DFT results

Calculations on lithium tantalate (space group No. 62) with MPB, on r2SCAN with the gap of HSE06 yield a minimum pitch between two waveguides at 532 nm of 765 nm.
Calculations on ilmenite-type zinc metastannate with r2SCAN yield a static ε_r of 14.
Calculations on Ti4Al2CO (space group No. 51) with r2SCAN yield a B_0 of 158 GPa.
With r2SCAN+rVV10, we obtain for Te4O9 (space group No. 148) an E_f of -1.1 eV per atom.
With Boltzmann equation in r2SCAN, with W's mass set to 59, we obtain for nickel tungstate (space group No. 13) (temperature: 300, mass of: W, mass: 59.0) (remark: without scattering by spins) a κ_L along b at room temperature (r2SCAN, phonon BTE, modified mass for one element) of 8.62 W/(m K) and a r²SCAN Boltzmann transport lattice thermal conductivity κ_lat along c at room temperature with an artificial mass for one element of 14.25 W/(m K).
Calculations on InGa3O6 (indium gallium oxide) (space group No. 8) with DD-r2SCANH with spin-orbit coupling yield a DD-r²SCANH E_g(min. direct) − E_g(fundamental) of 0.06 eV.
Calculations on Zr3AlN (zirconium aluminum nitride) (space group No. 63) with r2SCAN yield a clean-limit London penetration depth (r2SCAN, with any spin-orbit correction) of 62 nm, a clean-limit coherence length (r2SCAN, with any SOC correction) of 1670 nm, a r2SCAN λ⟨ω²⟩ with spin-orbit correction where applied of 302 meV², an Allen-Dynes logarithmic average frequency ω_ln (r2SCAN, any SOC correction included) of 22.7 meV and a B_c(0 K) of 2 mT.
Calculations on the (111) surface of AlV3O9 (space group C2/c) with r2SCAN+rVV10 (remark: perhaps lowered by a distortion) yield a surface energy per unit area of 0.8 J/m2.
Calculations on orthorhombic holmium orthoferrite with r2SCAN+U yield a phonon mean free path at 50% cumulative lattice thermal conductivity at room temperature (BTE, r2SCAN+U) of 56.7 nm and a four-phonon contribution to the total scattering rate of heat-carrying phonons at room temperature (BTE, r2SCAN+U) of 10.0 %.
With r2SCAN+rVV10, we obtain for Bi6WO12 (bismuth tungsten oxide) (space group No. 148) a ρ of 9.37 g cm⁻³, an energy above the convex hull of competing phases of 15 meV atom⁻¹ and a cohesive energy (E_coh) of 4.61 eV per atom.
With r2SCAN+rVV10, we obtain for BiCuTe2 (space group P3m1) (remark: without LO-TO splitting) a highest phonon wavenumber at q = 0 (without LO–TO splitting) of 162 cm^-1.
With r2SCAN+U, we obtain for mcconnellite (cuprous chromite) a maximum local magnetic moment of 2.44 Bohr magnetons, a spontaneous magnetization of 0.00 T and an E(lowest non-FM order) − E(FM) of -7 meV per magnetic atom. When it is measured, the ordered moment is 2.8 μB (for Cr, give or take 0.2, the largest moment of an elliptical helix, at 5 K, by neutron diffraction, on a single crystal).